According to DFT (PBE), Al7Fe5Tb (Imm2, orthorhombic) has a ΔEf of -0.39 eV per atom. At the DFT (PBE) level, ErMnSi2 (Immm) shows a ΔEf of -0.56 eV per atom. According to rev-vdW-DF2, Ge2Te5Y2 (P-3m1, trigonal) (+3% biaxial strain in the (0001) plane, other dimensions held) has an average nearest-neighbor distance ⟨dNN⟩ of 3.029 Å, a shortest Ge–neighbor distance in the first coordination shell of 3.046 Å and a distance from germanium to the furthest atom in its first coordination sphere of 3.077 Å. According to DFT (PBEsol), NaCO2 (P21/c) has a length of lattice vector a of 3.460 Å, a lattice constant b of 5.264 Å, a cell parameter along the c axis of 10.42 Å, a D_calc of 2.347 g/cm³, an average nearest-neighbor distance ⟨dNN⟩ of 1.531 Å and a conventional-cell β of 92.60 °. When NaCO2 (P21/c) is measured, a = 3.482, b = 5.262, c = 10.432 Å (X-ray powder diffraction, on the paper's own axes). At the r2SCAN meta-GGA level, FePdPt (P3m1, trigonal) (remark: not the ground state) shows an average DOS within approximately ±0.2 eV of the Fermi level of 0.679 states/eV per atom, a ⟨vF⟩ of 5.049 10⁵ m/s, a degree of spin polarisation around EF of -54.10 % and a largest single-site spin moment (m_max) of 3.266 μ_B. At the HSE06@PBE level, a sheet of SnO (+3% uniaxial strain along a shortest lattice vector) shows a calculated direct gap Eg,dir of 4.128 eV. According to DFT (PBEsol), BiMgO5V (P21/c, monoclinic) (+1.6% biaxial strain in the (001) plane) has a calculated energy band gap of 3.08 eV. At the PBE+D3(BJ) level, Al4SSe3 (P3m1, trigonal) (remark: without LO-TO splitting) shows a maximum zone-center phonon frequency (no LO-TO splitting) of 470 cm⁻¹. According to PBE+D3(BJ), CdI2-type magnesium iodide (-1% biaxial strain in the (0001) plane) has a strain perpendicular to the (0001) plane of 0.553 %. At the DFT (PBE) level, O4SiSn (C2, monoclinic) (-2% uniaxial strain along [100]) shows a strain-induced change in total energy of 1.152 meV per atom and a uniaxial stress σ (positive in tension) of -0.700 GPa. According to DFT (PBEsol), F2FeO2Sb (C2/c, monoclinic) (+2% biaxial strain in the (100) plane) has a volume per atom of 13.6 Å^3/atom. As measured, unstrained F2FeO2Sb (C2/c) has a volume of 13.15 Å³/atom (293 K, diffraction). According to PET-MAD-S 1.6 (machine-learned potential), InF3 (indium(III) fluoride) (R-3c, rhombohedral) (at 15 GPa) has a volume per atom of 11.6 Å^3/atom. Experimentally, InF3 (R-3c) at ambient pressure has a volume of 15.19 Å³/atom (diffraction). At the MACE-MPA-0 (machine-learned potential) level, In5AlPSb5 (Cm) (-1% uniaxial strain along [100]) shows a volume per atom of 33.2 Å^3/atom. At the DFT (PBEsol) level, CoMoTi (Ima2, orthorhombic) (+2.4% biaxial strain in the (100) plane) shows a length of lattice vector a of 4.700 Å, a lattice constant b of 5.983 Å, a cell parameter along the c axis of 6.015 Å, a D_calc of 7.963 g/cm³, an average nearest-neighbor distance ⟨dNN⟩ of 2.477 Å and a shortest Mo–neighbor distance in the first coordination shell of 2.542 Å. According to SevenNet-l3i5 (machine-learned potential), BiGaO3 (R-3c) has a ΔE (vs. Pm-3m phase) of -138.1 meV per atom. At the AM05 level, Na8S3Se (Pm-3m, cubic) shows a harmonic mean of the directional hole effective masses of 0.935 m₀. At the PW91 level, AgAsO2 (C2, monoclinic) (+1.5% uniaxial strain along [001]) shows a strain-induced change in total energy of 0.534 meV per atom and a uniaxial stress σ (positive in tension) of 0.661 GPa. According to r2SCAN meta-GGA, Na4HgAs2 (R-3m) (remark: doubtful) has a low-frequency dielectric constant of 9.3. At the PBEsol+D3(BJ) level, As2Ga3Sb (P3m1, trigonal) shows a K0 of 65 GPa. At the r2SCAN meta-GGA level, AlLaO4Pb (I4mm, tetragonal) shows a lowest optical phonon frequency at Γ (imaginary shown as negative) of 56.14 cm⁻¹. At the r2SCAN meta-GGA level, wurtzite BP (P63mc) (-0.5% biaxial strain in the (0001) plane) (remark: without LO-TO splitting) shows a maximum zone-center phonon frequency (no LO-TO splitting) of 827 cm⁻¹. In experiments on unstrained BP (zinc blende, F-43m), the highest zone-centre phonon is 794 cm⁻¹ (300 K, Raman scattering). According to BLYP, Ag2AlLi (P4/mmm, tetragonal) (+1.5% biaxial strain in the (001) plane, other dimensions held) (remark: without LO-TO splitting) has a maximum zone-center phonon frequency (no LO-TO splitting) of 301 cm⁻¹. At the DFT-LDA level, Na2Au (I4/mcm) shows an average DOS within approximately ±0.2 eV of the Fermi level of 0.307 states/eV per atom. At the r2SCAN+D4 level, AuBr4In (P3m1, trigonal) (remark: doubtful: it includes the strain energy of another functional's geometry) shows a ΔEf of -0.54 eV per atom.